- Fe2Co (No. 139): GGA-PBEsol (remark: not the ground state) calculated density 9.044 g/cc, average nearest-neighbor distance 2.429 Å, a-axis length 2.429 Å, cell parameter along the c axis 10.62 Å, average distance from the Co site to its 12 nearest neighbors 2.432 Å
- InGa7Se4S4 (Cm), +2% uniaxial strain along [010]: PET-OMAD-S+D3(BJ) (machine-learned potential) strain energy per atom 2.324 meV atom⁻¹, σ (uniaxial, tension positive) 1.644 GPa
- MnFeCo2 (No. 35): r2SCAN meta-GGA magnetic moment 2.33 μB/atom
- Hf2ZrTi2N5 (No. 160): PET-OMat-S (machine-learned potential) bulk modulus K 252 GPa
- Pb3C2Ge (No. 156): MACE-MPA-0 (machine-learned potential) average volume per atom 22.7 A^3/atom
- Cd3SSeTe (No. 44), -1% (001) biaxial strain: HSE06@PBE theoretical direct gap Eg,dir 1.120 eV
- HfZr4O10 (R-3m): GGA-PBEsol theoretical direct gap Eg,dir 3.615 eV
- SnSi7C8 (Cm): GGA-PBEsol average volume per atom 11.0 A^3/atom
- Cu3Cr2NiO6 (No. 12): PBE+U ΔEf -1.53 eV atom⁻¹
- HoVB4 (Pbam): GGA-PBE a-axis length 5.992 Å, b-axis lattice constant 11.60 Å, cell parameter along the c axis 3.432 Å
- CoPd (No. 166): PW91 D(E) averaged from about 0.2 eV below to about 0.2 eV above EF 1.147 states/eV per atom, mean Fermi speed 3.422 10⁵ m/s, near-EF spin polarization -76.11 %, maximum spin magnetic moment on a single atom 1.923 μB [measured: Co0.5Pd0.5 (alloy, Fm-3m): ordered moment 1.97 μB (for Co, magnetic diffuse neutron scattering)]
- HfZrGe2 (No. 65), pressure: 5 GPa: r2SCAN meta-GGA a-axis length 3.905 Å, b-axis lattice constant 4.931 Å, cell parameter along the c axis 7.552 Å, calculated density 9.476 g/cc, average nearest-neighbor distance 2.709 Å, average distance from the Hf site to its 4 nearest neighbors 2.701 Å
- Al2PCl2Br (No. 10), +3% shear deformation between [001] and [010]: PBE+D3(BJ) (remark: doubtful: the cell may not be fully relaxed) stress in shear 0.261 GPa
- lacunar spinel Mo4GaSe8: GGA-PBE D(E) averaged from about 0.4 eV below to about 0.4 eV above EF 0.378 states/eV per atom, near-EF spin polarization -26.19 %, maximum spin magnetic moment on a single atom 0.205 μB
- InGa2AlO6 (R3), +1.5% uniaxial strain along [0001], other dimensions held: GGA-PBEsol strain energy per atom 1.892 meV atom⁻¹, σ (uniaxial, tension positive) 4.471 GPa
- In2AlBSb4 (No. 8): PET-OMAD-S (machine-learned potential) (remark: without LO-TO splitting) ω_max(Γ) 473 cm^-1
- Sn3Ge2C (No. 156): PET-OMat-S (machine-learned potential) ΔEf 0.41 eV atom⁻¹
- MoPtSe4 (No. 10): rVV10 average volume per atom 22.4 A^3/atom
- ferroelectric orthorhombic ZrO2: GGA-PBEsol longest Zr bond length in the first coordination shell 2.250 Å
- Gd2O3 (No. 191): r2SCAN+rVV10 theoretical Eg 1.91 eV [measured: Gd2O3 (bixbyite, Ia-3): band gap 5.3 eV]
- elpasolite-type Cs2AgInF6: PBE0 theoretical Eg 4.76 eV
- Pb4SSeTe2 (Pmm2), -0.8% biaxial strain in the (001) plane: HSE06 hybrid DFT theoretical Eg 0.87 eV
- TaNb3As2P2 (No. 8), +2.25% (010) biaxial strain: GGA-PBEsol longest Nb bond length in the first coordination shell 2.617 Å, strain perpendicular to the (010) plane -1.938 %
- Cs4TiSnCl12 (No. 123), pressure: 0.5 GPa: GGA-PBEsol average volume per atom 28.9 A^3/atom
- Pb2RuNbO6 (P4/mcc): MACE-MPA-0 (machine-learned potential) average volume per atom 13.3 A^3/atom
- Zr2TiO6 (No. 71): PW91 theoretical Eg 1.81 eV
- Fe3Co4Ni2Si3 (P-3m1): r2SCAN meta-GGA magnetic moment 1.29 μB/atom
- Ti2CGe MAX phase (P63/mmc): r2SCAN meta-GGA (remark: doubtful) D(E) averaged from about 0.2 eV below to about 0.2 eV above EF 0.394 states/eV per atom
- NbWS4, sheet: GGA-PBEsol work function 5.95 eV
- Ga5AlP6 (No. 21), -1.2% (001) biaxial strain: PET-OMAD-S (machine-learned potential) strain energy per atom 2.286 meV atom⁻¹, mean biaxial stress (tension positive) -1.509 GPa
- SmNd (P63/mmc): PW91 maximum spin magnetic moment on a single atom 5.867 μB
- ZnSe, +2% (111) biaxial strain: GGA-PBE a-axis length 5.791 Å, calculated density 4.940 g/cc, average nearest-neighbor distance 2.486 Å, minimum distance from Zn to its nearest neighbors 2.486 Å, longest Zn bond length in the first coordination shell 2.515 Å, strain perpendicular to the (111) plane -1.183 % [measured: unstrained ZnSe (F-43m): density 5.27 g/cm³ (Irtran 4); unstrained ZnSe (cubic, F-43m): a = 5.669 Å]